Simulation summary

The W(Ti) defect in Ti₂CGe (space group R-3m, no. 166) (substituted fraction x = 1/14) was studied in r²SCAN, where its D(E) averaged from about 0.4 eV below to about 0.4 eV above E_F equals 0.533 states/eV per atom. Within HISS+SOC, TiNbPdZn (space group P4mm) is found to have a calculated band gap of 0.00 eV. Within TM, the (010) surface of Ga (space group Cmcm) (16.0 Å film) (remark: doubtful: it includes the strain energy of another functional's geometry) is found to have a specific surface energy of 0.93 J/m^2. Experiment gives Ga (Cmce) a mean surface energy of 0.77 J/m² (293 K). The V(Sr) (q = 0) defect in Ba-Sr-Zn-Al compound BaSrZnAl (space group R3m, no. 160) (28-atom supercell) was studied in r²SCAN, where its mean radial shift ⟨Δr⟩ of the defect's first neighbours (negative if inward) equals 0.022 Å and its maximum host-atom displacement equals 0.082 Å. Ba₄SnGeO₈ (space group Pm, no. 6) was studied in rigid-ion Morse (force field), where its compression modulus equals 48 GPa. Within PET-OMat-S (machine-learned potential), Cd₂Hg₃Se₂TeS₂ (space group Pm, no. 6) is found to have a S-wave velocity of the polycrystalline material of 1.501 km s⁻¹ and a Debye characteristic temperature from elastic data of 161.5 K. The (11-20) surface plane of chromium aluminum carbide (Cr₂AlC) (space group R3m, no. 160) (5.6 Å thick film) was studied in r²SCAN (remark: doubtful), where its D(E) averaged from about 0.2 eV below to about 0.2 eV above E_F equals 0.477 states/eV per atom, its electron spin polarization in an energy window around E_F equals 73.90 % and its largest single-site spin moment (m_max) equals 2.470 Bohr magnetons. Within r2SCAN+rVV10, the Pt(Sn) defect in silver zinc tin sulfide (Ag₂ZnSnS₄) (space group I-42m, no. 121) (substituted fraction x = 1/4) is found to have a calculated occupied-unoccupied gap of 0.000 eV. the Fe-Ir-Rh compound FeIr₂Rh (space group I-4m2, no. 119) was studied in r²SCAN, where its formation energy per atom equals -0.11 eV atom⁻¹. Within r²SCAN, the (11-20) surface plane of Mo-Ru-Ni compound Mo₂Ru₃Ni (space group P-6m2, no. 187) (4.1 Å thick film) is found to have a net spin moment of 0.13 Bohr magnetons per atom. Within BLYP, strontium yttrium oxide (SrY₂O₄) (space group Fd-3m, no. 227) is found to have an average volume per atom of 17.5 Å³ per atom. When SrY2O4 (Pnma) is measured, the volume is 14.58 Å³/atom (diffraction). Within PET-OMat-S (machine-learned potential), the Rh(Sn) defect in α-Sn (space group Fd-3m, no. 227) (substituted fraction x = 1/32) is found to have a substitutional energy of 0.77 eV. Within GGA-PBEsol, the (001) surface plane of BaAg₂GeS₄ (space group I222, no. 23) (15.9 Å thick film) is found to have an electron affinity of 3.83 eV. Within GGA-PBEsol, the V(Sc) (q = 0) defect (site 2 of 2) in Sc₆Sb₃AsSe₂ (space group C2/m, no. 12) (36-atom cell, μ_i = μ_i(pure element)) is found to have a formation enthalpy of 2.54 eV. HfP₂O₆ClF (space group P3m1, no. 156) was studied in SCAN+rVV10 (remark: doubtful), where its m_h* (harmonic average over directions) equals 2.652 m_0. The As(Se) defect (next to 5 Ba and 1 Ca) in barium calcium selenide (Ba₃CaSe₄) (space group Cmmm, no. 65) (substituted fraction x = 1/16) was studied in DSH (remark: doubtful), where its calculated largest eigenvalue gap in the neighborhood of the Fermi level equals 1.538 eV.